- Ti3Cu2Al (space group Pmmn, no. 59): PET-OMat-S (machine-learned potential) compression modulus 116 GPa
- CaPbMo2O8 (space group I-4, no. 82): CHGNet 0.3.0 (machine-learned potential) compression modulus 67 GPa
- ordered W0.5Mo0.5Si2 (space group C2/m, no. 12): GGA-PBEsol compression modulus 226 GPa
- tantalum (space group Im-3m, no. 229): GGA-PBE compression modulus 196 GPa [measured: bulk modulus = 191.6 GPa (single crystal, resonant ultrasound spectroscopy)]
- LaB5C (space group P4mm): PET-MAD-S 1.6 (machine-learned potential) compression modulus 173 GPa
- sodium selenide (space group I4/mmm, no. 139): GGA-PBE compression modulus 24 GPa
- In2AlPAs2 (space group P3m1, no. 156): GGA-PBE compression modulus 59 GPa
- Sc2YInAl2N6 (space group P1, no. 1): GGA-PBE compression modulus 142 GPa
- InAlAsBi (space group Cm, no. 8): PET-OMat-S+D3(BJ) (machine-learned potential) compression modulus 47 GPa
- Co5Pd2 (space group R-3m, no. 166): PET-OMat-S (machine-learned potential) compression modulus 184 GPa
- ordered Ta0.5Nb0.5As0.5P0.5 (space group P3m1, no. 156): GGA-PBE compression modulus 179 GPa
- ordered Co2Hf0.5Zr0.5Si2 (space group C2/m, no. 12): PET-OMat-S (machine-learned potential) compression modulus 180 GPa
- Ga3Al2InSb6 (space group Cm): MACE-MPA-0 (machine-learned potential) compression modulus 34 GPa
- ordered InSe0.5S0.5 (space group P-3m1, no. 164): PBE+D3(BJ) compression modulus 28 GPa
- ordered ZnS0.8Se0.2 (space group Cm, no. 8): Stillinger-Weber (force field) compression modulus 82 GPa
- cubic barium stannate: r²SCAN+D3(BJ) compression modulus 168 GPa [measured: bulk modulus = 145.87 GPa (ceramic, 298 K, 95% dense, derived from measured E and G)]
- La4Pt4BiSb3 (space group P-43m, no. 215): MACE-MPA-0+D3(BJ) (machine-learned potential) compression modulus 97 GPa
- Ti4CoIr3Sb4 (space group P-43m, no. 215): PET-OMat-S (machine-learned potential) compression modulus 152 GPa
- ordered Si0.125Ge0.875 (space group P-43m, no. 215): Tersoff (force field) compression modulus 78 GPa
- rock-salt LiBr (space group Fm-3m): GGA-PBE compression modulus 26 GPa [measured: bulk modulus = 23.8 GPa]
- Li2TaNbO6 (space group Amm2): GGA-PBE compression modulus 69 GPa
- TaW2Mo3 (space group Cmm2, no. 35): MACE-MPA-0 (machine-learned potential) compression modulus 324 GPa
- LiBeIrCu (space group F-43m, no. 216): GGA-PBEsol compression modulus 157 GPa
- CaZrGa2Pb2 (space group Amm2, no. 38): PET-MAD-S 1.6 (machine-learned potential) compression modulus 52 GPa
- CoAuCu2Sn4 (space group P3m1): PET-OMat-S (machine-learned potential) compression modulus 84 GPa
- In5PAs4 (space group R3m): PET-MAD-S 1.6 (machine-learned potential) compression modulus 57 GPa
- MoReS4 (space group Pm, no. 6): PBE+D3(BJ) compression modulus 56 GPa
- ordered BeZnSe1.5Te0.5 (space group Pmm2, no. 25): SevenNet-l3i5 (machine-learned potential) compression modulus 60 GPa
- TaNbC (space group P3m1, no. 156): GGA-PBEsol compression modulus 253 GPa
- Y2ScAlN4 (space group R3m): GGA-PBE compression modulus 179 GPa
- SnGeSiN4 (space group Pm): PET-OMat-S+D3(BJ) (machine-learned potential) compression modulus 130 GPa
- Sc3CuRu2 (space group P-3m1): GGA-PBE compression modulus 125 GPa